Task: estimate the r²SCAN+U result for Fe<sub>4</sub>Bi<sub>2</sub>O<sub>9</sub> (Pbam) (remark: without scattering by spins).
Answer: κ<sub>L</sub> along a at 300 K (BTE, r2SCAN+U) 3.21 W/m-K, b-axis lattice thermal conductivity κ<sub>l</sub> at T = 300 K from Boltzmann transport theory at the r²SCAN+U level 3.61 W/m-K, lattice thermal conductivity along the c axis at 300 K (BTE, r2SCAN+U) 3.90 W/m-K, maximum directional κ<sub>L</sub> at 300 K from the r2SCAN+U phonon Boltzmann transport equation 3.90 W/m-K and average κ<sub>L</sub> at 300 K without isotope scattering (r2SCAN+U, phonon BTE) 3.59 W/m-K

Q: What does r²SCAN+rVV10 give for Bi<sub>4</sub>As<sub>3</sub>S (Pm)?
A: The average volume per atom is 27.0 Å^3/atom.

Q: What does PBE0 give for beta-yttrium pyrosilicate (C2/m)?
A: The optical dielectric constant is 2.93, the lowest optical phonon frequency at Γ is 115 cm-1 and the top of the phonon spectrum at Γ with the LO–TO correction applied is 1155 cm-1.

Q: What does r²SCAN give for quadruple perovskite Ru<sub>4</sub>Cu<sub>3</sub>LaO<sub>12</sub>?
A: The mass per unit volume is 7.37 g cm⁻³, the formation energy ΔE<sub>cp</sub> relative to the most competing phases is 9 meV atom⁻¹, the cohesive energy (E<sub>coh</sub>) is 5.12 eV/atom and the D(E<sub>F</sub>) is 0.36 per eV per atom.

Q: What does r²SCAN give for MoWV<sub>2</sub> (Fm-3m)?
A: The root-mean-square Fermi speed ⟨v_F²⟩^(1/2) is 6.80 10⁵ m/s, the ħω_p,a is 7.74 eV, the plasma energy along the b direction is 7.74 eV and the Drude plasma frequency for E ∥ c is 7.74 eV.

Task: estimate the r²SCAN result for the (221) surface of CsCl-type LaAg (Pm-3m).
Answer: E<sub>vac</sub> − E<sub>F</sub> 2.76 eV

Q: What does r²SCAN+rVV10 give for RbHSeO4 (P212121)?
A: The G is 12 GPa and the Young's modulus of elasticity is 31 GPa.

Task: estimate the r²SCAN result for CoAgF<sub>6</sub> (P-1).
Answer: r2SCAN BTE mean free path Λ<sub>50</sub> at 50% thermal conductivity accumulation at 300 K 14.6 nm and τ<sub>4ph</sub>⁻¹/τ<sub>tot</sub>⁻¹ for heat-carrying modes (r2SCAN-BTE, T = 300 K) 16.8 %

Task: estimate the r²SCAN result for Zr<sub>32</sub>C<sub>31</sub> (Pm-3m).
Answer: width of the energy window where the principal components of Re ε differ in sign 0.00 eV, C* value in CIELAB colour space 6, lightness L* 72, a* 0.00, b* color value (+ yellow, − blue) 6 and minimum plasma frequency over polarization directions 2.23 eV

Task: estimate the PBE0 result for BaS (Pm-3m).
Answer: E<sub>form</sub> -2.14 eV/atom
As measured, BaS (Fm-3m) has a formation enthalpy of -460 kJ/mol (298 K, tabulated standard enthalpy).

Q: What does phonons alone in r²SCAN, at 300 K give for Ga<sub>2</sub>Hf<sub>5</sub>C<sub>3</sub> (R-3m)?
A: The electron MFP at 300 K from r²SCAN is 10.5 nm.

Q: What does linear response in r²SCAN give for In<sub>7</sub>Pt<sub>3</sub> (Im-3m)?
A: The EPC constant λ calculated with r2SCAN is 0.25.

Q: What does r²SCAN give for a (110)-oriented Mn<sub>4</sub>Zr<sub>3</sub>Ge<sub>4</sub> surface (Immm)?
A: The surface energy per unit area is 1.72 J/m2.

Task: estimate the r²SCAN+rVV10 result for TbScS3 (Pnma) (remark: 4f moments left out).
Answer: magnetization M 0.00 μB per atom

Task: estimate the an optimally tuned hybrid with spin-orbit coupling result for SnAg<sub>2</sub>SrS<sub>4</sub> (I222).
Answer: theoretical energy gap 1.42 eV

Task: estimate the r²SCAN result for Zr<sub>4</sub>Sc<sub>5</sub>N<sub>10</sub> (C2/m).
Answer: highest Γ-point phonon frequency without LO–TO splitting 621 cm-1, frequency of the lowest-lying optical mode 93 cm-1 and phonon ω<sub>rms</sub> 383 cm-1